DFT-PBEsol predicts that B1 lanthanum monotelluride (110) (film 11.3 angstroms in thickness) has a work function of 2.85 eV.
DFT (LDA) predicts that CoNiSi4 (101) in No. 123 (film 6.2 angstroms in thickness) has a work function of 5.10 eV.
DFT-PBE gives the (11-20) surface of HfVN2 in P-6m2 (7.3 Å film) a work function of 3.79 eV.
WC gives TiWNi4 (100) in No. 12 (film 15.7 angstroms in thickness) a work function of 4.33 eV.
DFT-PBE predicts that Ta4N5 (001) in No. 87 (film 4.3 angstroms in thickness) has a work function of 3.08 eV.
DFT-PBEsol predicts that the (110) surface of rock-salt TiN in Fm-3m (6.0 Å film) has a work function of 3.34 eV. Measurements on TiN (Fm-3m) find a work function of 3.74 eV.
DFT-r2SCAN gives VCo2NiSi2 (010) in No. 11 (film 7.1 angstroms in thickness) a work function of 4.86 eV.
DFT-r2SCAN gives MnP-type PdSn (100) (film 12.3 angstroms in thickness) a work function of 4.45 eV.
DFT-PBEsol predicts that a (11-20) thin film of CoPdNi (thickness ≈ 8 Å, Fe substituted for the outermost Pd) has a work function of 4.29 eV.
DFT (LDA) predicts that an atomically thin sheet of CuSnO2 in No. 99 (3 layers thick) (remark: doubtful) has a work function of 5.48 eV.
DFT-PBE predicts that an atomically thin sheet of graphite (carbon) in No. 194 (4 layers thick) has a work function of 4.13 eV. In experiments on C (graphene, P63/mmc), the work function is 4.6 eV (monolayer).
DFT-PBE predicts that beta-elemental tin (110) in No. 141 (film 10.3 angstroms in thickness) has a work function of 4.18 eV. In the lab, Sn (I41/amd) shows a work function of 4.42 eV.
DFT-PBEsol predicts that Nb3B2 (100) in No. 127 (film 9.3 angstroms in thickness) has a work function of 3.95 eV. In experiments on Nb3B2 (P4/mbm), the work function is 3.3 eV (thermionic emission).
DFT-PBE predicts that FeSi-type osmium monosilicide (001) (film 7.2 angstroms in thickness) has a work function of 4.86 eV.
DFT (LDA) gives a (001) thin film of nickel monosilicide (thickness ≈ 8 Å, Ge substituted for the outermost Si) a work function of 4.48 eV.
DFT-PBE predicts that copper (110) (film 7.6 angstroms in thickness) has a work function of 4.25 eV. In the lab, it shows a work function of 4.7 eV (fcc, (110) face).
DFT-PBEsol predicts that TaNbAsP (010) in No. 44 (film 5.1 angstroms in thickness) has a work function of 4.49 eV.
DFT (LDA) predicts that the (110) surface of LiNi2Sn in Fm-3m (4.2 Å film) has a work function of 4.08 eV.
PBE+SOC gives a (110) thin film of caesium (thickness ≈ 8 Å, Cd substituted for the outermost Cs) a work function of 2.10 eV.
DFT-PBEsol gives Sn-site Bi in a sheet of SnPtSe4 (doped with 25% bismuth) a work function of 5.26 eV.
DFT-PBE gives PtCu (10-11) in No. 166 (film 9.2 angstroms in thickness) a work function of 5.18 eV.
vdW-DF-cx gives the (110) surface of SnSi2 in I4/mmm (11.8 Å film) a work function of 4.16 eV.
DFT-PBEsol gives cubic tantalum(IV) carbide (110) (film 7.9 angstroms in thickness) a work function of 4.11 eV. When TaC (Fm-3m) is measured, the work function is 4.38 eV.
revPBE predicts that hcp palladium (10-10) (film 14.4 angstroms in thickness) has a work function of 5.03 eV. Experimentally, Pd (fcc, Fm-3m) has a work function of 5.12 eV.
DFT-PBE gives IrCu3Al5 (010) in No. 44 (film 19.5 angstroms in thickness) a work function of 4.34 eV.
DFT-PBEsol predicts that Heusler TiRu2Al (110) in No. 225 (film 6.4 angstroms in thickness) has a work function of 4.71 eV.
DFT-PBEsol gives CrFe2 (001) in No. 69 (film 11.8 angstroms in thickness) (remark: not the ground state) a work function of 4.83 eV.
DFT-r2SCAN predicts that Ta2As3P (010) in No. 8 (film 5.0 angstroms in thickness) has a work function of 4.53 eV.
rev-vdW-DF2 predicts that epsilon-iron monosilicide (001) in No. 198 (film 8.8 angstroms in thickness) (remark: doubtful) has a work function of 4.78 eV.
DFT-PBEsol gives the (100) surface of Y2AlSi2 in Immm (8.1 Å film) a work function of 3.69 eV.
DFT-PBE predicts that rhombohedral elemental bismuth (11-20) (film 9.2 angstroms in thickness) has a work function of 4.07 eV. Measurements on Bi (R-3m) find a work function of 4.25 eV (photoelectric).
DFT-PBEsol gives the (010) surface of LiBi2 in Cmcm (15.3 Å film) a work function of 3.90 eV.